formula & space group & system & functional & remark & result & measured \\
\hline
t-tellurium & - & ε_[1$\bar{1}$00] = -1.6%, uniaxial & GGA-PBEsol & without LO-TO splitting & highest optical phonon frequency at Γ 125 cm^-1 & unstrained Te (trigonal, P3121): highest zone-centre phonon = 140 cm⁻¹ (300 K, Raman scattering) \\
Ga2AlAs3 & P63mc & - & PET-OMat-S (machine-learned potential) & - & volume 23.7 A^3/atom & - \\
Ti$_{2}$N$_{2}$O & Cmc2$_{1}$, No. 36 & - & PBE0 & - & calculated electronic band gap 3.94 eV & - \\
fcc indium metal & - & - & GGA-PBE & - & DOS near E$_{F}$ (about ±0.2 eV) 0.485 states/eV per atom; shear modulus (VRH average) 3.05 GPa; polycrystalline Young's modulus (Hill) 8.89 GPa; C$_{11}$ 35.60 GPa; C$_{12}$ 34.65 GPa; C$_{44}$ 8.03 GPa & In (I4/mmm): shear modulus = 3.6 GPa; In (face-centred tetragonal, I4/mmm): Young's modulus = 11 GPa \\
ScGe2SbS5 & - & sheet & GGA-PBEsol & doubtful & EA 5.54 eV & - \\
TiTa & Cmmm, No. 65 & ε_[100] = +2.4%, uniaxial & GGA-PBE & - & calculated electronic band gap 0.00 eV & - \\
cesium cadmium tribromide (CsCdBr$_{3}$) & Pm$\bar{3}$m, No. 221 & using the CsPbBr$_{3}$ cell parameters & GGA-PBEsol & doubtful: the gap is so narrow that the bands may be inverted & CBM effective mass 0.11 m0 & - \\
A-type lanthanum sesquioxide & - & -1.5% (0001) biaxial strain & PET-OMat-S+D3(BJ) (machine-learned potential) & - & volume 16.0 A^3/atom & unstrained La2O3 (Ia-3): volume = 18.62 Å³/atom (diffraction) \\
Au$_{4}$In$_{7}$Sb & Amm2, No. 38 & - & vdW-DF2 & doubtful & DOS near E$_{F}$ (about ±0.4 eV) 0.323 states/eV per atom & - \\
CsW$_{2}$Se$_{6}$ & Fd$\bar{3}$m, No. 227 & - & GGA-PBE & - & volume 32.5 A^3/atom & - \\
ZrTaSi2 & Pmmm & - & r²SCAN & doubtful: it includes the strain energy of another functional's geometry & E$_{f}$ -0.34 eV atom⁻¹ & - \\
Hf3TiO8 & P-43m & - & PBE0 & - & calculated smallest direct gap 6.022 eV & - \\
NaLiNb$_{2}$O$_{6}$ & R3, No. 146 & at a pressure of 8 GPa & GGA-PBEsol & - & volume 10.7 A^3/atom & - \\
YGaInN$_{3}$ & P3m1, No. 156 & using the YScInN$_{3}$ cell parameters & GW (G0W0 from PBE) & - & calculated smallest direct gap 1.607 eV & - \\
hexagonal boron nitride & - & -2.4% uniaxial deformation along [1$\bar{1}$00], cell otherwise fixed & rev-vdW-DF2 & - & CBM effective mass 0.53 m0 & - \\
TiNbSi$_{4}$ & F222, No. 22 & -2.4% (010) biaxial strain & GGA-PBE & - & longest Si bond length in the first coordination shell 3.238 Å; strain component in the direction normal to (010) 0.745 % & - \\
Ga4AsPN2 & P-42m & - & PET-OMAD-S (machine-learned potential) & - & bulk elastic modulus 110 GPa & - \\
Y2GaAlN4 & Imma & Imma order with 62% unlike pairs & TPSS & doubtful: it includes the strain energy of another functional's geometry & E$_{f}$ -1.03 eV atom⁻¹ & - \\
Ce$_{2}$ZrO$_{6}$ & Immm, No. 71 & +1.5% biaxial (100) strain at constant perpendicular cell length & GGA-PBE & doubtful & harmonic mean of the directional hole effective masses 1.637 m0 & - \\
SrB$_{2}$VO$_{6}$ & R$\bar{3}$, No. 148 & - & PBE+U & - & maximum local spin moment 1.030 μ_B & - \\
SrPbSn$_{2}$O$_{6}$ & P4/mmm, No. 123 & - & MACE-MPA-0 (machine-learned potential) & - & shear modulus (VRH average) 81.79 GPa; polycrystalline Young's modulus (Hill) 205.5 GPa; C$_{11}$ 260.8 GPa; C$_{12}$ 80.32 GPa; C$_{13}$ 80.14 GPa; C$_{33}$ 262.9 GPa & - \\
GeFe$_{2}$O$_{4}$ & Fd$\bar{3}$m, No. 227 & ε_[111] = -1.6%, uniaxial & CHGNet 0.3.0 (machine-learned potential) & - & energy difference ΔE with respect to the unstrained lattice 0.948 meV per atom; uniaxial stress (+ tensile, − compressive) -1.612 GPa & - \\
BaAl$_{2}$ & Fd$\bar{3}$m, No. 227 & - & GGA-PBEsol & - & Voigt-Reuss-Hill Poisson ratio ν$_{VRH}$ 0.209; longitudinal wave velocity of the polycrystalline aggregate 4.619 km s⁻¹; speed of sound (shear waves, polycrystal) 2.800 km s⁻¹; Debye temperature (elastic) 316.6 K & - \\
TiMo & R$\bar{3}$m, No. 166 & - & LDA & doubtful: it includes the strain energy of another functional's geometry & structural energy difference relative to the Cmmm form 265.4 meV per atom & - \\
Mo$_{4}$SSe$_{7}$ & Pm, No. 6 & ε_[100] = -2%, uniaxial & r2SCAN+D3(BJ) & doubtful & CBM effective mass 0.56 m0 & - \\
Sc$_{5}$AlN$_{6}$ & P2/m, No. 10 & - & RPBE & - & E$_{f}$ -1.56 eV atom⁻¹ & - \\
W$_{3}$MoS$_{8}$ & Pmm2, No. 25 & +0.8% (010) biaxial strain & GFN1-xTB (tight binding) & - & CBM effective mass 0.76 m0 & - \\
cubic perovskite rubidium germanium tribromide & - & - & PET-OMat-S (machine-learned potential) & - & shear modulus (VRH average) 10.86 GPa; polycrystalline Young's modulus (Hill) 28.18 GPa; C$_{11}$ 48.89 GPa; C$_{12}$ 10.42 GPa; C$_{44}$ 7.26 GPa; Voigt-Reuss-Hill Poisson ratio ν$_{VRH}$ 0.298 & - \\
BaSrHfZrO$_{6}$ & F$\bar{4}$3m, No. 216 & +2% (001) biaxial strain & GLLB-SC & - & calculated electronic band gap 6.28 eV & - \\
Sr2ZrPbO6 & P4/mmm & - & LDA & - & volume 14.2 A^3/atom & - \\
cubic dimagnesium germanide & - & - & PET-OMat-S (machine-learned potential) & - & volume 22.0 A^3/atom & - \\
SnO & - & sheet, +6% biaxial strain in its plane & GGA-PBEsol & - & EA 2.95 eV & - \\